Simulation summary

crystal; symmetry; system; method; remark; result; measured
In4PAs2Sb; R3m; -; PBEsol; doubtful; κph ∥ c at room temperature 7.888 W/(m·K); -
BaCaZnBi2; Cmc21; +1.5% biaxial strain in the (001) plane; PET-OMAD-S+D3(BJ) (machine-learned potential); -; "strain energy 4.773 meV atom⁻¹; mean in-plane normal stress in the tension-positive convention 1.603 GPa"; -
γ-CuBr; -; external pressure of 0.5 GPa; DD-r2SCANH; -; computed VBM–CBM gap 1.72 eV; CuBr (F-43m) at ambient pressure: band gap = 3.08 eV (direct)
ZnSe; I4/m; -; HSE12; -; computed VBM–CBM gap 2.68 eV; ZnSe (F-43m): band gap = 2.8 eV (0 K)
Y₃ScC₂; No. 166; -; PET-MAD-S 1.6 (machine-learned potential); -; cell volume per atom 22.0 Å³/atom; -
Mo₃PtGeSi₃; No. 99; -; PET-MAD-S 1.6 (machine-learned potential); -; "shear modulus (VRH average) 63.14 GPa; Young's modulus E in the Hill approximation 171.6 GPa; c11 254.7 GPa; c12 175.1 GPa; c13 165.4 GPa; c33 305.7 GPa"; -
Ba₂H₂O₂ClBr; No. 156; -; PBEsol; without LO-TO splitting; highest phonon wavenumber at q = 0 (without LO–TO splitting) 3635 cm^-1; -
Nb₂VW; No. 225; -; PBEsol+SOC; -; electronic density of states near the Fermi level (within about 0.2 eV) 1.284 states/eV per atom; -
Cs2Rb3AgO2Te; Pmm2; -; DD-PBE0; -; computed VBM–CBM gap 3.39 eV; -
Nb₆C₃N; No. 146; -; PBEsol; -; cell volume per atom 12.6 Å³/atom; -
V3Fe; Pm-3n; -; PBEsol; -; cell volume per atom 12.1 Å³/atom; -
HgAs2; Fmmm; -; PET-MAD-S 1.6 (machine-learned potential); -; cell volume per atom 24.1 Å³/atom; -
C15 LaNi₂; No. 227; -; r2SCAN+rVV10; -; formation energy per atom -0.26 eV atom⁻¹; LaNi2 (phase not stated): formation enthalpy = -59.9 kJ/mol
orthorhombic CdP₂; -; (001)-plane biaxial strain: -1.2%; M05-2X; -; computed Eg^dir 4.287 eV; unstrained CdP2 (P43212): band gap = 2.02 eV (single crystal, 293 K)
TiMoCAs; No. 187; -; PBEsol; -; "c33 351.7 GPa; c44 148.3 GPa; Poisson's ratio (Hill) 0.267; vL (polycrystal) 7.119 km/s; transverse wave speed cT in a polycrystalline solid 4.016 km/s; Debye temperature from elastic wave velocities 567.7 K"; -
ordered Mg₀.₅Cd₁.₅GeO₄; No. 166; -; PBEsol; -; "harmonic mean of the directional hole effective masses 1.158 m0; shear modulus (VRH average) 55.99 GPa; Young's modulus E in the Hill approximation 150.1 GPa; c11 222.1 GPa; c12 113.6 GPa"; -
MgSe; No. 136; external pressure of 1.5 GPa; PET-OMAD-S (machine-learned potential); -; cell volume per atom 26.3 Å³/atom; -
Ba₃NBi; No. 194; using the Ba₃NSb cell parameters; rev-vdW-DF2; -; computed Eg^dir 0.510 eV; -
MgTe; No. 166; -1% uniaxial strain parallel to [112̄0]; rev-vdW-DF2; -; "strain energy 0.355 meV atom⁻¹; axial stress under uniaxial loading (tensile positive) -0.338 GPa"; -
RbLiZnS2; C2/c; +4.5% biaxial strain in the (100) plane, other dimensions held; HSE06; -; computed VBM–CBM gap 3.40 eV; -
1T-PtS₂; -; shear strain of +3.38% between the [11̄00] and [0001] directions; GFN1-xTB (tight binding); doubtful: it relaxed to a cell whose proportions differ from the given one's by over 8%; "strain energy -45.96 meV atom⁻¹; shearing stress (τ) 2.168 GPa"; -
Na₂MgGeTe₄; No. 82; -; PBEsol; -; harmonic mean of the directional hole effective masses 0.467 m0; -
post-perovskite CaSnO₃; -; -2% uniaxial strain parallel to [100]; r2SCAN0; -; computed Eg^dir 5.719 eV; -
AuGeAs₂; No. 12; -; PBEsol; -; "transverse wave speed cT in a polycrystalline solid 1.997 km/s; Debye temperature from elastic wave velocities 246.8 K"; -
chalcopyrite CuBSe₂; No. 122; -3% uniaxial strain parallel to [001]; PBEsol; without LO-TO splitting; highest phonon wavenumber at q = 0 (without LO–TO splitting) 594 cm^-1; -
KB₃S₅; No. 1; -; r2SCAN+D3(BJ); without LO-TO splitting; highest phonon wavenumber at q = 0 (without LO–TO splitting) 972 cm^-1; -
gamma-TiAl; P4/mmm; -; WC; -; cell volume per atom 15.8 Å³/atom; -
MgTiO₃; No. 12; -; PBEsol; without LO-TO splitting; highest phonon wavenumber at q = 0 (without LO–TO splitting) 838 cm^-1; MgTiO3 (R-3): highest zone-centre phonon = 714 cm⁻¹ (powder, 293 K, Raman spectroscopy)
GaBP₂; No. 156; -; MN15-L; -; harmonic mean of the directional hole effective masses 0.348 m0; -
tetragonal YOF; -; shear strain of +4.5% between the [110] and [001] directions; PBEsol; -; "strain energy 2.866 meV atom⁻¹; shearing stress (τ) 1.550 GPa"; -
GaAl₆Sb₃As₄; No. 12; -; rSCAN; doubtful: it includes the strain energy of another functional's geometry; formation energy per atom -0.11 eV atom⁻¹; -
K₅AuI₂Br₂; No. 8; -; r2SCAN; -; "average distance from I to its 6 nearest neighbors 3.492 angstrom; average distance from Br to its 6 nearest neighbors 3.346 angstrom"; -